DFT results

PS₃F (Pc), +3.6% biaxial strain in the (100) plane
functional: LDA
directionally averaged hole effective mass (harmonic mean): 1.514 m₀

MgCeRu₂P₂ (P3̄m1)
functional: HSE06
electronic density of states near the Fermi level (within about 0.2 eV): 0.549 states/eV per atom

ordered Mg₀.₅Zn₀.₅S₀.₂₅Se₀.₇₅ (R3m)
functional: r2SCAN
formation energy: -1.16 eV atom⁻¹

La2SiO5 (C2/c), +3% biaxial strain in the (001) plane
functional: r2SCAN
ε(0): 13.6

LaYSi2O7 (C2/m), C2 order with 67% unlike pairs
functional: HSE06
ρ_calc: 4.357 g cm⁻³
average nearest-neighbour interatomic distance: 1.751 Å
cell parameter a: 10.69 Å
unit cell dimension b: 9.158 Å
unit cell dimension c: 7.081 Å
β angle of the conventional unit cell: 119.5 deg

CoAgCu₃ (R3m), -1% biaxial strain in the (0001) plane
functional: r2SCAN
electronic density of states near the Fermi level (within about 0.2 eV): 0.412 states/eV per atom
DOS spin polarization near EF: -33.51 %
maximum spin magnetic moment on a single atom: 1.950 Bohr magnetons
strain energy per atom: 2.820 meV per atom
half-trace of the in-plane stress tensor (compression negative): -3.425 GPa

cinnabar (HgS) (P3₂21)
functional: vdW-DF3-opt1
formation energy: -0.24 eV atom⁻¹
experiment: formation enthalpy = -58 kJ/mol (at 298 K)

VPt₃Se₄Te₄ (P3m1), no spin
functional: r²SCAN+D3(BJ)
remark: doubtful
unit cell dimension c: 22.20 Å

MgBi₂O₆ (Cmmm)
functional: HSE06
remark: doubtful: it includes the strain energy of another functional's geometry
relative energy vs. P42/mnm ordering: 57.63 meV per atom

Ir₂NiCu₂Al₅ (Cm), -1.5% biaxial strain in the (010) plane
functional: HSE12s
electronic density of states near the Fermi level (within about 0.2 eV): 0.324 states/eV per atom

ordered Cd₀.₂Zn₀.₈S₀.₄Se₀.₆ (Imm2), -2% biaxial strain in the (100) plane
functional: PET-OMat-S (machine-learned potential)
strain energy per atom: 6.486 meV per atom
half-trace of the in-plane stress tensor (compression negative): -2.242 GPa

ordered Ga₀.₅Al₀.₅P₀.₅Sb₀.₅ (Pmc2₁)
functional: PBEsol
remark: without LO-TO splitting
highest-frequency Γ mode without LO–TO splitting: 429 1/cm